First-principles data

We ran HSE03+SOC on Ag2HgSiSSe3 (space group Cm, no. 8) and found that its calculated widest gap near the Fermi level is 0.838 eV and its calculated gap between filled and empty levels is 0.838 eV.
We ran HSE06 on neutral antisite lead on the cadmium sublattice (site 4 of 5) in PbCd5S3Te3 (space group Cm, no. 8) (36-atom supercell) and found that its calculated widest gap near the Fermi level is 1.732 eV and its calculated gap between filled and empty levels is 1.732 eV.
When RbH2OF (space group Pnma) is calculated with HSE06, the calculated widest gap near the Fermi level is 7.315 eV and the calculated gap between filled and empty levels is 7.315 eV.
When hydrogen substituting for oxygen (site 2 of 4) in YTiSi2O7 (space group C2, no. 5) (14.3% H substitution) is calculated with HSEsol, the calculated widest gap near the Fermi level is 3.728 eV, the calculated gap between filled and empty levels is 2.171 eV, the net spin moment of the cell is 2 μB and the largest spin moment on one atom is 1.361 μB.
When a neutral missing bismuth atom (11-fold site) in Ba4Bi2O (barium bismuth oxide) (space group P21/m, no. 11) (28-atom supercell) is calculated with HISS, the calculated widest gap near the Fermi level is 0.300 eV, the net spin moment of the cell is 1 μB and the largest spin moment on one atom is 0.024 μB.
When neutral antisite iodine on the chlorine sublattice in Rb2ThCl2I4 (space group C2/m, no. 12) (36-atom supercell) is calculated with r2SCAN, the calculated widest gap near the Fermi level is 3.598 eV and the calculated gap between filled and empty levels is 3.598 eV.
We ran PBEsol+U on a neutral Cu-on-B antisite (site 2 of 4) in Li6CuB4O10 (space group P1) (42-atom cell) and found that its calculated widest gap near the Fermi level is 1.819 eV and its calculated gap between filled and empty levels is 1.036 eV.
When Ba5In4S7Te4 (space group Imm2, no. 44) is calculated with HSE06, the calculated widest gap near the Fermi level is 2.085 eV and the calculated gap between filled and empty levels is 2.085 eV. When it is measured, the band gap is 2.13 eV (optical absorption edge).
When hexagonal perovskite Ba5Ta4O15 is calculated with r2SCAN+D3(BJ), the calculated widest gap near the Fermi level is 3.608 eV and the calculated gap between filled and empty levels is 3.608 eV. In experiments on it, the band gap is 3.9 eV (layered perovskite type, powder).
When InGa2As3 (indium gallium arsenide) (space group Pmm2, no. 25) is calculated with r2SCAN, the calculated widest gap near the Fermi level is 0.443 eV and the calculated gap between filled and empty levels is 0.443 eV.
When bromine substituting for selenium (site 2 of 4) in Ge8S3Se4Te (space group Cm, no. 8) (sublattice concentration 1/12) is calculated with HSE06, the calculated widest gap near the Fermi level is 0.308 eV and the calculated gap between filled and empty levels is 0.000 eV.
When half-Heusler HfRhAs (space group F-43m, no. 216) is calculated with DD-RSH-CAM, the calculated widest gap near the Fermi level is 0.978 eV and the calculated gap between filled and empty levels is 0.978 eV.